When La₄P₃Se (space group Pm3̄m) is calculated with PBEsol, the density is 5.641 g/cm³, the mean distance to the nearest neighbour is 2.991 Å, the lattice constant a is 5.983 Å, the mean distance from Se to its 6 nearest neighbours is 2.991 Å and the mean distance from P to its 6 nearest neighbours is 2.991 Å.
We ran PBEsol on NbW (space group P4/mmm) (3 + 3 superlattice) and found that its density is 13.95 g/cm³, its mean distance to the nearest neighbour is 2.765 Å, its lattice constant a is 3.197 Å, its lattice constant c is 9.670 Å, its mean distance from Nb to its 8 nearest neighbours is 2.799 Å and its mean distance from W to its 8 nearest neighbours is 2.754 Å.
Measurements on NiSe (P63/mmc) find a density of 7.2 g/cm³ (hexagonal, 298 K) and a = 3.661, c = 5.356 Å (NiAs type (β), 293 K, Ni-rich phase boundary, cooled from 550 °C, X-ray powder diffraction). When NiAs-type nickel(II) selenide is calculated with PBEsol, the density is 7.770 g/cm³, the mean distance to the nearest neighbour is 2.463 Å, the lattice constant a is 3.651 Å, the lattice constant c is 5.098 Å and the mean distance from the Se site to its 6 nearest neighbours is 2.463 Å.
When LaSn₂Pb (space group P4/mmm) is calculated with PBEsol, the density is 8.846 g/cm³, the mean distance to the nearest neighbour is 3.382 Å, the lattice constant a is 4.783 Å, the lattice constant c is 4.789 Å, the mean distance from Pb to its 12 nearest neighbours is 3.383 Å and the mean distance from Sn to its 12 nearest neighbours is 3.383 Å.
Experimentally, CuAl (η, C2/m) has a density of 5.31 g/cm³. When CuAl (space group P2₁3) is calculated with PBEsol, the density is 5.641 g/cm³, the mean distance to the nearest neighbour is 2.466 Å, the lattice constant a is 4.741 Å and the mean distance from the Cu site to its 7 nearest neighbours is 2.540 Å.
When K₄Cl₃F (space group Pm3̄m) is calculated with PBEsol, the density is 2.091 g/cm³, the mean distance to the nearest neighbour is 3.035 Å, the lattice constant a is 6.071 Å, the mean distance from Cl to its 6 nearest neighbours is 3.035 Å and the mean distance from F to its 6 nearest neighbours is 3.035 Å.
In the lab, Ti3Pt (Pm-3n) shows a = 5.032 Å (A15). When Ti₃Pt (space group Pm3̄n) is calculated with PBEsol, the density is 9.125 g/cm³, the mean distance to the nearest neighbour is 2.562 Å, the lattice constant a is 4.977 Å and the mean distance from the Pt site to its 12 nearest neighbours is 2.782 Å.
Measurements on GeS (amorphous) find a density of 3.31 g/cm³ (freshly precipitated powder). When rock-salt germanium(II) sulfide (space group Fm3̄m) is calculated with r2SCAN, the density is 4.442 g/cm³, the mean distance to the nearest neighbour is 2.695 Å, the lattice constant a is 5.389 Å and the mean distance from the Ge site to its 6 nearest neighbours is 2.695 Å.
As measured, LaOF (R-3m) has a = 4.051, c = 20.038 Å (γ). As measured, LaOF (CaF2 type, Fm-3m) has a density of 6 g/cm³ (X-ray density from lattice constants, X-ray diffraction). We ran PBEsol on rhombohedral LaOF (space group R-3m) and found that its density is 6.204 g/cm³, its mean distance to the nearest neighbour is 2.439 Å, its lattice constant a is 4.011 Å, its lattice constant c is 20.05 Å and its mean distance from the La site to its 8 nearest neighbours is 2.480 Å.
When LiHg (Pm-3m) is measured, a = 3.287 Å (CsCl type). We ran PBEsol on CsCl-type LiHg (space group Pm3̄m) and found that its density is 9.934 g/cm³, its mean distance to the nearest neighbour is 2.824 Å, its lattice constant a is 3.261 Å and its mean distance from the Hg site to its 8 nearest neighbours is 2.824 Å.
We ran r2SCAN on NbSiC (space group P4/nmm) and found that its density is 6.191 g/cm³, its mean distance to the nearest neighbour is 1.962 Å, its lattice constant a is 3.258 Å, its lattice constant c is 6.722 Å and its mean distance from the Si site to its first shell of neighbours is 1.868 Å.
We ran r2SCAN on In₂AlN₂Sb (space group I4̄m2) and found that its density is 6.111 g/cm³, its mean distance to the nearest neighbour is 2.210 Å, its lattice constant a is 3.228 Å, its lattice constant c is 21.20 Å and its mean distance from the N site to its 4 nearest neighbours is 2.033 Å.
In experiments on unstrained MgS (NaCl type, Fm-3m), the density is 2.66 g/cm³. When rock-salt MgS (space group Fm-3m) (-1.5% uniaxial strain along [110]) is calculated with PBEsol, the density is 2.717 g/cm³, the mean distance to the nearest neighbour is 2.575 Å, the shortest distance from S to its first shell of neighbours is 2.575 Å, the longest distance from S to its first shell of neighbours is 2.598 Å and the mean transverse strain is 0.331 %.
As measured, LiRhAl2 (Fm-3m) has a = 5.977 Å (diffraction). We ran PBEsol on LiRhAl₂ (space group Fm3̄m) and found that its density is 5.081 g/cm³, its mean distance to the nearest neighbour is 2.591 Å, its lattice constant a is 5.983 Å and its mean distance from the Al site to its 8 nearest neighbours is 2.591 Å.
Measurements on MgO (rock salt, Fm-3m) find a density of 3.579 g/cm³ (293 K, bulk density). When wurtzite magnesia is calculated with PBEsol, the density is 2.828 g/cm³, the mean distance to the nearest neighbour is 1.974 Å, the lattice constant a is 3.301 Å, the lattice constant c is 5.015 Å and the mean distance from the Mg site to its 4 nearest neighbours is 1.979 Å.
When ordered Hg₀.₅Mg₀.₅Se (space group R3m) is calculated with PBEsol, the density is 5.771 g/cm³, the mean distance to the nearest neighbour is 2.598 Å, the lattice constant a is 4.293 Å, the lattice constant c is 20.71 Å and the mean distance from the Mg site to its 4 nearest neighbours is 2.583 Å.
Measurements on AlAs (phase not stated) find a density of 3760 kg/m³ (4 K). We ran PBEsol on wurtzite aluminium arsenide and found that its density is 3.691 g/cm³, its mean distance to the nearest neighbour is 2.458 Å, its lattice constant a is 4.009 Å, its lattice constant c is 6.589 Å and its mean distance from the As site to its 4 nearest neighbours is 2.460 Å.
As measured, CaCl2 (Pnnm) has a density of 2.15 g/cm³ (given as specific gravity). We ran PBEsol on CaCl2 (space group Fm-3m) and found that its density is 2.538 g/cm³, its mean distance to the nearest neighbour is 2.868 Å, its lattice constant a is 6.623 Å and its mean distance from the Ca site to its 8 nearest neighbours is 2.868 Å.
When ordered Hf₀.₂₅Ti₀.₇₅C (space group Pm3̄m) is calculated with PBEsol, the density is 7.278 g/cm³, the mean distance to the nearest neighbour is 2.194 Å, the lattice constant a is 4.387 Å, the mean distance from Ti to its 6 nearest neighbours is 2.194 Å and the mean distance from Hf to its 6 nearest neighbours is 2.194 Å.
When ScPt2Sn (Fm-3m) is measured, a = 6.514 Å (diffraction). When ScPt₂Sn (space group Fm3̄m) is calculated with r2SCAN, the density is 12.93 g/cm³, the mean distance to the nearest neighbour is 2.848 Å, the lattice constant a is 6.577 Å and the mean distance from the Sn site to its 8 nearest neighbours is 2.848 Å.
When YAlN₂ (space group P3m1) is calculated with PBEsol, the density is 4.239 g/cm³, the mean distance to the nearest neighbour is 1.978 Å, the lattice constant a is 3.460 Å, the lattice constant c is 5.439 Å and the mean distance from the Y site to its 4 nearest neighbours is 2.187 Å.
When LaPO4 (monazite, P21/c) is measured, the density is 5.08 g/cm³ (calculated from cell). We ran PBEsol on zircon-type lanthanum orthophosphate and found that its density is 4.766 g/cm³, its mean distance to the nearest neighbour is 1.703 Å, its lattice constant a is 7.200 Å, its lattice constant c is 6.289 Å and its mean distance from the La site to its 8 nearest neighbours is 2.482 Å.
When TiSiN (space group I41md) is calculated with PBEsol, the density is 4.516 g/cm³, the mean distance to the nearest neighbour is 1.947 Å, the lattice constant a is 4.164 Å, the lattice constant c is 7.631 Å and the mean distance from the Si site to its 3 nearest neighbours is 2.014 Å.
When CsSnP (space group P4/nmm) is calculated with r2SCAN, the density is 3.751 g/cm³, the mean distance to the nearest neighbour is 2.733 Å, the lattice constant a is 4.980 Å, the lattice constant c is 10.09 Å and the mean distance from the Cs site to its 6 nearest neighbours is 3.674 Å.
We ran PBEsol on ordered Hf₀.₅Ti₀.₅C (space group P4/mmm) and found that its density is 9.315 g/cm³, its mean distance to the nearest neighbour is 2.230 Å, its mean distance from Ti to its 6 nearest neighbours is 2.235 Å and its mean distance from Hf to its 6 nearest neighbours is 2.235 Å.
In the lab, ZnCu (zhanghengite, Pm-3m) shows a density of 8.32 g/cm³ (calculated from X-ray cell). We ran PBEsol on ZnCu (space group Pmma) and found that its density is 8.699 g/cm³, its mean distance to the nearest neighbour is 2.527 Å, its lattice constant a is 4.201 Å, its lattice constant b is 2.720 Å, its lattice constant c is 4.308 Å and its mean distance from the Zn site to its 12 nearest neighbours is 2.602 Å.
We ran PBEsol on ordered Cd₀.₅Hg₀.₅S (space group R3m) and found that its density is 6.228 g/cm³, its mean distance to the nearest neighbour is 2.533 Å, its lattice constant a is 4.147 Å, its lattice constant c is 20.25 Å and its mean distance from the S site to its 4 nearest neighbours is 2.537 Å.
In the lab, Au2Bi (Fd-3m) shows a density of 15.891 g/cm³ (maldonite, X-ray density) and a = 7.958 Å (maldonite (Cu2Mg type), 298 K, X-ray diffraction). When Au₂Bi (space group Fd3̄m) is calculated with r2SCAN, the density is 15.47 g/cm³, the mean distance to the nearest neighbour is 3.003 Å, the lattice constant a is 8.030 Å and the mean distance from Bi to its 16 nearest neighbours is 3.366 Å.
When ordered Zn₀.₇₅Cd₀.₂₅S (space group P4̄3m) is calculated with PBEsol, the density is 4.415 g/cm³, the mean distance to the nearest neighbour is 2.354 Å, the lattice constant a is 5.477 Å, the mean distance from Zn to its 4 nearest neighbours is 2.335 Å and the mean distance from Cd to its 4 nearest neighbours is 2.491 Å.
We ran PBEsol on caesium hexachloroplumbate(IV) (Cs₂PbCl₆) (space group Fm3̄m) (+2.4% biaxial strain parallel to (001)) and found that its density is 3.934 g/cm³, its mean distance to the nearest neighbour is 2.794 Å, its shortest distance from Cs to its first shell of neighbours is 3.687 Å, its longest distance from Cs to its first shell of neighbours is 3.772 Å and its strain normal to the (001) plane is -2.391 %.
As measured, TiAl3 (I4/mmm) has a density of 3.4 g/cm³ and a = 3.85 Å (tI8). When D022 titanium trialuminide is calculated with PBEsol, the density is 3.435 g/cm³, the mean distance to the nearest neighbour is 2.698 Å, the lattice constant a is 3.816 Å, the lattice constant c is 8.555 Å and the mean distance from the Ti site to its 12 nearest neighbours is 2.810 Å.
We ran PBEsol on Ge5C (space group I-4m2) and found that its density is 5.530 g/cm³, its mean distance to the nearest neighbour is 2.264 Å, its lattice constant a is 3.739 Å, its lattice constant c is 16.12 Å and its mean distance from the C site to its 4 nearest neighbours is 2.141 Å.